Crystal & Space group & Case & lab value & Theory & Remark & Vacuum work function [eV] \\
\hline
ZrHfS₂Te₂ & P2/m, monoclinic & sheet, 1 layer & - & optB88-vdW & - & 5.15 \\
(112̄0)-oriented V₃HfC₄ surface & R3̄m, rhombohedral & 4.5 Å film & - & BLYP & - & 3.54 \\
NbZr₂Se₆ & C2/m, monoclinic & sheet, 2 layers & - & rVV10 & - & 5.28 \\
(112̄0)-oriented Al₂Pd₄TiHf surface & P6̄m2, hexagonal & 6.3 Å film & - & DFT-PBEsol & - & 4.55 \\
(010)-oriented AgOF surface & C2/m, monoclinic & 7.2 Å film & - & DFT-r2SCAN & doubtful: the cell's symmetry or starting geometry may have kept it from a lower structure & 5.40 \\
VSe₅ & - & Mo atom occupying a vanadium lattice site (Mo(V)) in a sheet, 1 in 6 & - & HISS & doubtful: this k-mesh is coarse for a metal & 4.37 \\
(001)-oriented Ga₃Sr₂ surface & Cmcm, orthorhombic & 10.8 Å film & - & DFT-HSE06 & - & 3.22 \\
(100)-oriented Sn₄Pt surface & P4/nbm, tetragonal & 9.7 Å film & Sn4Pt (orthorhombic Sn4Pt, Ccce): work function 4.7 eV (film, (010) face, photoemission secondary electron cut-off) & BEEF-vdW & - & 4.38 \\
(112̄0)-oriented PdRh₂Ru surface & R3̄m, rhombohedral & 9.4 Å film & - & DFT-HSE06 & - & 4.63 \\
(112̄0)-oriented delafossite CoPdO₂ surface & - & 4.2 Å film & CoPdO2 (R-3m): work function 7.8 eV (single crystal, (0001) face, scanning tunnelling microscopy) & DFT (LDA) & - & 4.75 \\
(112̄0)-oriented AlK₂F₆ surface & P3̄m1, trigonal & 11.2 Å film & - & DFT-HSE06 & - & 9.28 \\
Sn4Bi2P & R-3m & (10-11) surface, 7.4 Å film & - & vdW-DF-cx & - & 4.04 \\
NiSi & - & (001) film, about 8 Å thick, with Pt for the outermost Ni & - & DFT-r2SCAN & - & 4.79 \\
(100)-oriented InCoTi₂ surface & C2/m, monoclinic & 6.2 Å film & - & DFT-r2SCAN & - & 3.13 \\
U2Pt2In & P4/mbm & (100) surface, 11.5 Å film & - & PBEsol+SOC & not the ground state & 3.40 \\
TlYMg & - & (10-10) film, about 13 Å thick, with Au for the outermost Tl & - & r2SCAN+rVV10 & - & 3.15 \\
(112̄0)-oriented ZrScN₂ surface & R3̄m, rhombohedral & 11.2 Å film & - & DFT (LDA) & - & 3.00 \\